Crystal	Space group	System	Method	Calculated least direct gap [eV]	observed
Ag7PbP3S12	P2_1/c	using the r²SCAN-relaxed structure	HSE06 with spin-orbit coupling	2.36	-
calcite-type vanadium borate	-	-	PBE0	3.70	-
BiCu3S3	P212121	on the r2SCAN structure	HSE06	1.86	BiCu3S3 (P212121): smallest direct gap 1.18 eV (film, 80 K, optical absorption onset)
normal spinel magnesium aluminate	-	using the r²SCAN-relaxed structure	r2SCANh	7.09	-